* BiCuSeO (No. 129), (110) in-plane biaxial strain of -3%: DFT-PBEsol cell length a 3.898 Å, lattice parameter c 8.621 Å, mass per unit volume 9.335 g/cm^3, average nearest-neighbor distance 2.389 Å, shortest Se–neighbor distance in the first coordination shell 2.463 Å, longest center-to-vertex distance in the Se coordination polyhedron 2.463 Å; vs expt.: unstrained BiCuSeO (P4/nmm): density 8.9 g/cm³ (298 K, theoretical density from unit cell); unstrained BiCuSeO (tetragonal ZrCuSiAs type, P4/nmm): a = 3.919, c = 8.907 Å (300 K, powder XRD)
* Nb4CrSi3 (I4/mcm): DFT-PBE cell length a 9.952 Å, lattice parameter c 4.941 Å
* Ga$_2$Al$_3$As$_5$ (No. 119), (001) in-plane biaxial strain of -0.8%: DFT-PBE cell length a 4.031 Å, lattice parameter c 28.83 Å, mass per unit volume 4.218 g/cm^3, average nearest-neighbor distance 2.476 Å, shortest Ga–neighbor distance in the first coordination shell 2.483 Å, longest center-to-vertex distance in the Ga coordination polyhedron 2.483 Å
* AlNbO4 (P21): DFT-PBEsol cell length a 4.890 Å, unit-cell edge length b 4.722 Å, lattice parameter c 5.119 Å, mass per unit volume 5.208 g/cm^3, average nearest-neighbor distance 1.902 Å, ∠(a, c) of the conventional cell 97.28 deg
* LiI (P63mc): DFT-PBE cell length a 4.566 Å, lattice parameter c 7.400 Å, mass per unit volume 3.327 g/cm^3, average nearest-neighbor distance 2.788 Å; vs expt.: LiI (Fm-3m): density 4.08 g/cm³ (298 K, Eu-activated); LiI (P63mc): a = 4.514, c = 7.311 Å (film, X-ray diffraction)
* Ru$_4$GeSi$_3$ (No. 146), (0001) in-plane biaxial strain of -1%: DFT-PBEsol cell length a 6.590 Å, lattice parameter c 8.308 Å, mass per unit volume 8.946 g/cm^3, average nearest-neighbor distance 2.387 Å, shortest Si–neighbor distance in the first coordination shell 2.375 Å, longest center-to-vertex distance in the Si coordination polyhedron 2.981 Å
* W3MoS8 (Imm2), +1.5% biaxial strain in the (010) plane: PBE+D3(BJ) cell length a 3.200 Å, unit-cell edge length b 24.11 Å, lattice parameter c 5.543 Å, mass per unit volume 7.020 g/cm^3, average nearest-neighbor distance 2.414 Å, shortest S–neighbor distance in the first coordination shell 2.408 Å
* SnS2 (Fd-3m): DFT-PBE cell length a 10.55 Å, mass per unit volume 4.136 g/cm^3, average nearest-neighbor distance 2.603 Å, shortest S–neighbor distance in the first coordination shell 2.603 Å, longest center-to-vertex distance in the S coordination polyhedron 2.603 Å; vs expt.: SnS2 (hexagonal, P-3m1): density 4.5 g/cm³
* Ti$_5$Nb (No. 47), (010) in-plane biaxial strain of -1.2%: DFT-PBE cell length a 2.914 Å, unit-cell edge length b 4.048 Å, lattice parameter c 8.849 Å, mass per unit volume 5.286 g/cm^3, average nearest-neighbor distance 2.890 Å, shortest Ti–neighbor distance in the first coordination shell 2.880 Å
* LaAuCdCu (No. 216), at 8 GPa: DFT-PBEsol cell length a 6.778 Å, mass per unit volume 10.92 g/cm^3, average nearest-neighbor distance 2.935 Å, shortest Cd–neighbor distance in the first coordination shell 2.935 Å, longest center-to-vertex distance in the Cd coordination polyhedron 2.935 Å, ΔV/V -7.565 %
* AuAlSbCl (No. 160), at 1.5 GPa: DFT-PBE cell length a 4.050 Å, mass per unit volume 6.569 g/cm^3, average nearest-neighbor distance 2.737 Å, average nearest-neighbor distance at the 6-coordinate Al site 2.796 Å
* CdSn5S6 (Cmm2): rev-vdW-DF2 cell length a 7.081 Å, unit-cell edge length b 21.26 Å, lattice parameter c 3.981 Å, mass per unit volume 4.978 g/cm^3, average nearest-neighbor distance 2.662 Å
* In2PSb (P-4m2): DFT-PBE cell length a 4.447 Å, lattice parameter c 6.314 Å, mass per unit volume 5.084 g/cm^3, average nearest-neighbor distance 2.684 Å
* ZrTi$_2$Nb$_2$N$_5$ (No. 160): DFT-PBE cell length a 3.097 Å, lattice parameter c 38.21 Å, mass per unit volume 6.951 g/cm^3, average nearest-neighbor distance 2.181 Å
* HfSnGe4Si2O16 (Cm), -2% biaxial strain in the (100) plane: DFT-r2SCAN cell length a 9.066 Å, unit-cell edge length b 5.702 Å, lattice parameter c 9.764 Å, mass per unit volume 6.615 g/cm^3, average nearest-neighbor distance 1.842 Å, shortest Ge–neighbor distance in the first coordination shell 1.859 Å
* Na2MgCd (P63/mmc), +3% uniaxial strain along [1-100]: DFT (LDA) cell length a 5.089 Å, lattice parameter c 9.490 Å, mass per unit volume 2.921 g/cm^3, average nearest-neighbor distance 3.008 Å, shortest Cd–neighbor distance in the first coordination shell 2.887 Å, longest center-to-vertex distance in the Cd coordination polyhedron 3.432 Å